CaZn5 (P6/mmm) / LDA / volume 16 Å³ per atom
InGa3Sb4 (P-43m) / LDA / volume 29 Å³ per atom
K3Li5S4 (P-43m) / PBEsol / volume 23 Å³ per atom
gray tin (Sn) / PW91 / volume 37 Å³ per atom [experiment: volume = 34.19 Å³/atom (diffraction)]
Al2AsGaP2 (I-4m2) / PBE+D3(BJ) / volume 21 Å³ per atom
α-Ta, under biaxial strain of +1% in the (001) plane / r2SCAN / volume 18 Å³ per atom [experiment: unstrained Ta (Im-3m): volume = 18.06 Å³/atom (diffraction)]
AlB2-type B2Zr, under biaxial strain of -0.8% in the (11-20) plane / r2SCAN / volume 10 Å³ per atom [experiment: unstrained B2Zr (P6/mmm): volume = 10.18 Å³/atom (diffraction)]
AlGaP2 (P3m1) / PBEsol / volume 20 Å³ per atom
CsCl-type HgLu (Pm-3m) / PBEsol / volume 23 Å³ per atom [experiment: volume = 23.46 Å³/atom (diffraction)]
α-CsCl (Pm-3m) / PET-OMAD-S (machine-learned potential) / volume 34 Å³ per atom [experiment: volume = 34.84 Å³/atom (diffraction)]
cubic antiperovskite NSbSr3 / LAK / volume 29 Å³ per atom
Ni2P2Y (I4/mmm) / PET-OMat-S (machine-learned potential) / volume 14 Å³ per atom
CdO (Fm-3m), 2 GPa / BLYP / volume 14 Å³ per atom [experiment: CdO (Fm-3m) at ambient pressure: volume = 12.94 Å³/atom (diffraction)]
B6HfZr2 (R-3m) / PBE / volume 10 Å³ per atom
Al2Li3 (R-3m) / PBE / volume 16 Å³ per atom
L12 CuPt3 / MEAM (force field) / volume 14 Å³ per atom
LaTe (P6_3/mmc) / r2SCAN / volume 35 Å³ per atom [experiment: LaTe (Fm-3m): volume = 33.22 Å³/atom (diffraction)]
scheelite-type INaO4 (I4_1/a) / PET-OMAD-S (machine-learned potential) / volume 14 Å³ per atom [experiment: volume = 14.18 Å³/atom (diffraction)]
SiSn (R-3m) / GFN1-xTB (tight binding) / volume 26 Å³ per atom
MgO (Fm-3m) / WC / volume 9 Å³ per atom [experiment: volume = 9.44 Å³/atom (diffraction)]
rock-salt MgSe / LDA / volume 20 Å³ per atom
B2 AuLu / PET-OMAD-S (machine-learned potential) / volume 21 Å³ per atom [experiment: volume = 21.35 Å³/atom (diffraction)]
rhombohedral AlLaO3, under biaxial strain of -0.5% in the (0001) plane / PBEsol / volume 11 Å³ per atom [experiment: unstrained AlLaO3 (R-3c): volume = 10.85 Å³/atom (diffraction)]
CaGaHSn (P3m1) / LAK / volume 21 Å³ per atom [experiment: volume = 20.68 Å³/atom (diffraction)]
Al2NP (P3m1) / PBEsol / volume 15 Å³ per atom
wurtzite CdSe (P63mc), at 1.5 GPa / PBE / volume 29 Å³ per atom [experiment: CdSe (P63mc) at ambient pressure: volume = 28.05 Å³/atom (diffraction)]
fluorite-type PtSn2 (Fm-3m) / r2SCAN / volume 23 Å³ per atom [experiment: volume = 22.25 Å³/atom (diffraction)]
MgTe2Zn (P-4m2), under biaxial strain of -3% in the (001) plane / PBE / volume 31 Å³ per atom
rhombohedral Sb (R-3m), under biaxial strain of -2.25% in the (10-10) plane / PET-MAD-S 1.6 (machine-learned potential) / volume 31 Å³ per atom [experiment: unstrained Sb (R-3m): volume = 30.14 Å³/atom (diffraction)]
cubic InP (F-43m), uniaxial [111] strain of +2.4% / GFN1-xTB (tight binding) / volume 27 Å³ per atom [experiment: unstrained InP (F-43m): volume = 25.27 Å³/atom (diffraction)]
BP (P-6m2) / r2SCAN / volume 10 Å³ per atom [experiment: BP (F-43m): volume = 11.77 Å³/atom (diffraction)]
antifluorite Li2O, 6 GPa / PET-MAD-S 1.6 (machine-learned potential) / volume 7 Å³ per atom [experiment: Li2O (Fm-3m) at ambient pressure: volume = 8.19 Å³/atom (diffraction)]